First-principles data

Crystal; Symmetry; System; Functional; Remark; Result; lab value
Sr2Ag2Te; P-3m1, no. 164; -; r²SCAN+rVV10; -; volume 31 A^3/atom; -
Fr2YAcS4; P-3m1, no. 164; -; DFT (r2SCAN); without LO-TO splitting; highest phonon wavenumber at q = 0 (without LO–TO splitting) 275 cm⁻¹; -
NaAl5Ge; P4/nmm, no. 129; wavelength: 633, thickness: 10; r²SCAN+rVV10, from the optical spectrum; -; free-carrier plasma energy 6.46 eV; -
InTeI; P21/c; -; hybrid DFT (HSE06); -; calculated band gap 2.3 eV; -
CaZn2N2; P-3m1, no. 164; -; hybrid DFT (HSE06); -; calculated band gap 1.9 eV; band gap = 1.9 eV (crystalline CaZn2N2, powder, 300 K, optical absorption)
Pt3CuGa8; Pm-3m, no. 221; -; r²SCAN, for the best-conducting or the mean polarisation; -; energy ħω_pl of the lowest plasma resonance (highest-conductivity or mean polarisation) 15.01 eV; -
Ca2InSbTe4; Cmmm, no. 65; -; rev-vdW-DF2; -; net magnetization 0.0 μB/atom; -
Sc4Se4S; I4/m, no. 87; -; DFT (r2SCAN); -; "minimum plasma energy ħω_p over all directions 3.36 eV; highest Drude plasma frequency along any direction 4.03 eV; root-mean-square band velocity at EF 4.88 10⁵ m/s; resistivity × mean free path (ρλ) 19.2 10⁻¹⁶ Ω m²; ρ × λ (best axis) 16.6 10⁻¹⁶ Ω m²; ρλ figure of merit along the least favorable axis 20.9 10⁻¹⁶ Ω m²"; -
Y4NiCu3Si4; P-6m2, no. 187; -; DFT (r2SCAN); -; net magnetization 0.0 μB/atom; -
SeSBr2; Cc, no. 9; -; DD-RSH-CAM with spin-orbit coupling; -; calculated band gap 3.1 eV; -
NaNbWO6; P1, no. 1; -; DFT (r2SCAN); -; net magnetization 0.0 μB/atom; -
TiVN3; Cc; -; DFT (r2SCAN); -; "maximum thickness-mode coupling k_t² for longitudinal bulk acoustic waves 1.3 %; piezoelectric charge coefficient d33 along the direction of its maximum 3.8 pC/N; e33,max 0.68 C/m2; maximum effective transverse piezoelectric coefficient e31,f 0.79 C/m2; piezoelectric voltage coefficient g33 along the direction of its maximum 21.7 mV m/N; highest thin-film figure of merit for energy harvesting (e31,f²/ε) 3.5 GPa"; -
Li2Ni3O5; C2/m; -; r²SCAN+U; the magnetic order is undecided; "maximum magnetic moment on an individual atom 1.48 μ_B; μ0M 0.55 T; abs(P(EF)) 100 %; E(lowest non-FM order) − E(FM) 1 meV per magnetic atom"; -
Ag3Tl7; P63mc, no. 186; -; PBEsol, at 300 K with vibrations; -; finite-temperature volume V at 300 K (DFT-PBEsol, vibrations included) 25.58 A^3/atom; -
rhombohedral KNbO3; R3m; -; DFT (r2SCAN); -; "effective hole mass mh* along the direction of largest mass 2.03 m_0; vertical energy spacing from the valence band edge to the next band below 0.02 eV; closest approach in energy of the next band to the lowest conduction band in the vicinity of the CBM 0.00 eV; smallest energy separation to the next band among states near the valence band maximum 0.02 eV; electron Fermi surface complexity factor 3.6"; -
YAgO2; R-3m, no. 166; -; PBEsol, on the structure from HSE06, of the electrons alone, at long wavelengths; -; "refractive index n (PBEsol) 2.256; Δn (PBEsol) 0.061"; -